{"formula": "vanadium titanium tantalum oxide VTiTaO6", "sg": "P4_2nm, no. 102", "xc": "DFT-HSE06", "calculated bandgap energy [eV]": 2.5}
{"formula": "Mn-Nb-Al compound MnNbAl", "sg": "P6_3/mmc, no. 194", "xc": "DFT-PBEsol", "calculated bandgap energy [eV]": 0.0}
{"formula": "ordered Ge0.5Si2.5C", "sg": "Amm2, no. 38", "case": "on the lattice of SnSi5C2", "xc": "DFT (LDA)", "calculated bandgap energy [eV]": 0.0}
{"formula": "barium strontium tantalum oxide Ba3SrTa2O9", "sg": "P-3m1, no. 164", "xc": "HISS", "calculated bandgap energy [eV]": 5.8}
{"formula": "iridium palladium platinum oxide Ir2PdPtO8", "sg": "Immm, no. 71", "xc": "DFT-HSE06", "calculated bandgap energy [eV]": 0.0}
{"formula": "BaV2PdO8", "sg": "P-3", "xc": "DFT-HSE06", "calculated bandgap energy [eV]": 3.3}
{"formula": "γ-PbCsI3", "case": "+1% biaxial strain in the (001) plane", "xc": "DFT (LDA)", "calculated bandgap energy [eV]": 2.3}
{"formula": "Y-Cu-Au compound YCuAu2", "sg": "I4/mmm, no. 139", "case": "on the lattice of YPtAu2", "xc": "DFT (LDA)", "calculated bandgap energy [eV]": 0.0}
{"formula": "Au-Ag-Sn compound Au3Ag2Sn", "sg": "R32, no. 155", "case": "on the lattice of Au3In2Sn", "xc": "optB86b-vdW", "calculated bandgap energy [eV]": 0.0}
{"formula": "scheelite-type VLuO4", "sg": "I4_1/a, no. 88", "lab value": "VLuO4 (I41/amd): band gap = 3.76 eV (optical absorption)", "xc": "HSE12s", "calculated bandgap energy [eV]": 4.5}
{"formula": "La2Ag4ZnIn3", "sg": "Amm2", "case": "+4.5% shear strain between [100] and [010]", "xc": "HSE12", "calculated bandgap energy [eV]": 0.0}
{"formula": "tantalum vanadium germanide Ta2VGe6", "sg": "C222, no. 21", "xc": "DFT-HSE06", "calculated bandgap energy [eV]": 0.0}